Simulation summary

Compound; Space group; Case; Method; Result; observed
RbCsO6Cl2; R3m; selenium on the chlorine site (site 2 of 2), site fraction 1/6; DFT-PBE; "lattice constant a 6.282 Å; lattice constant c 18.65 Å; mean distance from the doped site to its 3 nearest neighbours 1.688 Å; change in volume per atom 1.259 %"; -
MgZnO2 (magnesium zinc oxide); C2/m; chlorine on the oxygen site (next to 3 Mg and 3 Zn), site fraction 1/16; DFT-PBEsol; "lattice constant a 10.16 Å; lattice constant b 3.059 Å; lattice constant c 5.300 Å; mean distance from the doped site to its 6 nearest neighbours 2.401 Å; change in volume per atom 6.166 %"; -
intermetallic Pt5Cu3Al2; C2/m; -; DFT-PBEsol; "lattice constant a 4.820 Å; lattice constant b 13.88 Å; lattice constant c 4.446 Å; β of the conventional cell 111.4 °"; -
Al2Rb2As2O7; Imm2; nitrogen on the oxygen site (3-fold site), 14.3% N-doped; DFT (r2SCAN); "lattice constant a 5.455 Å; lattice constant b 9.711 Å; lattice constant c 9.016 Å; mean distance from the doped site to its 2 nearest neighbours 1.840 Å; change in volume per atom 2.459 %"; -
Zn5SSe2Te2; R3m; -; DFT-PBEsol; "lattice constant a 4.074 Å; lattice constant c 49.81 Å; density 5.372 g/cm³; mean distance to the nearest neighbour 2.454 Å; shortest distance between two atoms 2.325 Å"; -
SnSi2CGe2; P3m1; Ga substituting for Sn (4-fold site), 25% Ga; DFT-PBE; "lattice constant a 3.757 Å; lattice constant c 19.19 Å; mean distance from the doped site to its nearest neighbour 2.007 Å; change in volume per atom -2.713 %"; -
CoNiSi2 (cobalt nickel silicide); Pmn2_1; -; DFT-PBE; "lattice constant a 3.167 Å; lattice constant b 5.214 Å; lattice constant c 5.796 Å; density 6.031 g/cm³; mean distance to the nearest neighbour 2.278 Å; shortest distance between two atoms 2.264 Å"; -
zinc-blende AlAs; F-43m; -; DFT-PBEsol; "lattice constant a 5.681 Å; density 3.692 g/cm³; mean distance to the nearest neighbour 2.460 Å; mean distance from As to its 4 nearest neighbours 2.460 Å"; a = 5.66 Å (zincblende, 291 K), density = 3.76 g/cm³ (zincblende, calculated from lattice parameter)
MgIr2Si (magnesium iridium silicide); Fm-3m; -; DFT (r2SCAN); "lattice constant a 5.981 Å; density 13.56 g/cm³; mean distance to the nearest neighbour 2.590 Å; shortest distance between two atoms 2.590 Å"; -
SnSe2 (tin selenide); -; two-dimensional (2D) nanosheet; DFT-PBE; "lattice constant a 3.869 Å; mean distance to the nearest neighbour 2.746 Å; height between the outermost atoms 3.192 Å; mean distance from Se to its 3 nearest neighbours 2.746 Å"; -
intermetallic Au5Sn; R32; -; DFT-PBEsol; "lattice constant a 5.060 Å; lattice constant c 14.49 Å"; a = 5.092, c = 14.333 Å (diffraction)
intermetallic Cu2Al3; R-3m; gold on the copper site, 7.14% Au-doped; DFT-PBE; "lattice constant a 2.853 Å; lattice constant c 31.04 Å; mean distance from the doped site to its 12 nearest neighbours 2.785 Å; change in volume per atom 1.432 %"; -
PbCdS2 (lead cadmium sulfide); R-3m; indium on the lead site, site fraction 1/7; DFT-PBEsol; "lattice constant a 3.986 Å; lattice constant c 19.46 Å; mean distance from the doped site to its 6 nearest neighbours 2.841 Å; change in volume per atom -1.111 %"; -
TaSe2; -; sheet; DFT-PBEsol; "lattice constant a 3.421 Å; height between the outermost atoms 3.341 Å"; -
TaAs (tantalum arsenide); P6_3/mmc; -; DFT-PBEsol; "lattice constant a 3.341 Å; lattice constant c 7.025 Å; density 12.51 g/cm³; mean distance to the nearest neighbour 2.609 Å; mean distance from As to its 6 nearest neighbours 2.609 Å"; -
Pb4S3Se; R-3m; bromine on the sulfur site (site 2 of 2), site fraction 1/12; DFT-PBE; "lattice constant a 4.309 Å; lattice constant c 42.18 Å; mean distance from the doped site to its 6 nearest neighbours 3.191 Å; change in volume per atom 1.595 %"; -
intermetallic Ti2PtZn; P4mm; -; DFT-PBE; "lattice constant a 3.232 Å; lattice constant c 6.048 Å; density 9.364 g/cm³; mean distance to the nearest neighbour 2.708 Å; shortest distance between two atoms 2.692 Å"; -
Nb4VSe8; P63/mmc; P substituting for Se (3-fold site), 1 in 16; DFT (r2SCAN); "lattice constant a 6.983 Å; lattice constant c 12.77 Å; mean distance from the doped site to its 3 nearest neighbours 2.430 Å; change in volume per atom -0.119 %"; -
Cr5Te8 (chromium telluride); C2/m; iron on the chromium site (7-fold site), site fraction 1/10; DFT (LDA); "lattice constant a 11.12 Å; lattice constant b 7.677 Å; lattice constant c 8.675 Å; mean distance from the doped site to its 7 nearest neighbours 2.586 Å; change in volume per atom -1.409 %"; -
Sr4As2O; I4/mmm; -; DFT-PBEsol; "lattice constant a 4.805 Å; lattice constant c 16.20 Å"; a = 4.831 Å
Cs2PdF6 (cesium palladium fluoride); Fm-3m; -; DFT-PBEsol; "lattice constant a 8.959 Å; density 4.492 g/cm³; mean distance to the nearest neighbour 2.207 Å; mean distance from Cs to its 12 nearest neighbours 3.183 Å"; a = 9 Å (diffraction)
TiNiSi2 (titanium nickel silicide); P4/mmm; zirconium on the titanium site, 12.5% Zr-doped; DFT-PBEsol; "lattice constant a 3.788 Å; lattice constant c 3.533 Å; mean distance from the doped site to its 12 nearest neighbours 2.711 Å; change in volume per atom 1.977 %"; -
intermetallic LiAg2Ga; Fm-3m; silicon on the gallium site, site fraction 1/8; DFT-PBEsol; "lattice constant a 6.239 Å; mean distance from the doped site to its 8 nearest neighbours 2.668 Å; change in volume per atom -0.394 %"; -
GeSi4C; P3m1; -; DFT-PBEsol; "lattice constant a 3.604 Å; lattice constant c 9.032 Å"; -
CdZnSSe; P3m1; Ga substituting for Cd (site 1 of 3), 1 in 9; DFT (LDA); "lattice constant a 3.988 Å; lattice constant c 19.68 Å; change in volume per atom 0.007 %"; -
In2GaTe3 (indium gallium telluride); P-3m1; germanium on the gallium site, site fraction 1/4; DFT-PBE; "lattice constant a 4.379 Å; lattice constant c 10.66 Å; mean distance from the doped site to its 6 nearest neighbours 3.019 Å; change in volume per atom -0.113 %"; -
GeSi2; Cm; arsenic on the silicon site (site 8 of 8), site fraction 1/16; DFT-PBEsol; "lattice constant a 20.19 Å; lattice constant b 3.913 Å; lattice constant c 6.780 Å; mean distance from the doped site to its 4 nearest neighbours 2.461 Å; change in volume per atom 0.255 %"; -
SrPbTi2O6 (strontium lead titanium oxide); Pmm2; -; DFT-PBEsol; "lattice constant a 3.886 Å; lattice constant b 7.786 Å; lattice constant c 4.005 Å"; -
Ni2Cl3Br; C2/m; -; rev-vdW-DF2; "lattice constant a 12.10 Å; lattice constant b 6.994 Å; lattice constant c 6.117 Å; density 4.090 g/cm³; mean distance to the nearest neighbour 2.408 Å; β of the conventional cell 107.7 °"; -
Sc5InN6; C2/m; -; DFT-PBE; "lattice constant a 5.577 Å; lattice constant b 9.654 Å; lattice constant c 5.575 Å; density 4.974 g/cm³; mean distance to the nearest neighbour 2.225 Å; β of the conventional cell 109.5 °"; -
defect pyrochlore W2CsO6; -; -; DFT (LDA); "lattice constant a 10.28 Å; density 7.297 g/cm³; mean distance to the nearest neighbour 2.066 Å; mean distance from Cs to its 6 nearest neighbours 3.234 Å"; a = 10.321 Å (single crystal, 250 K, synchrotron single-crystal X-ray diffraction)
Sn3TiS4Se4; C2/m; -; DFT-PBEsol; "lattice constant a 12.54 Å; lattice constant b 7.395 Å; lattice constant c 7.415 Å"; -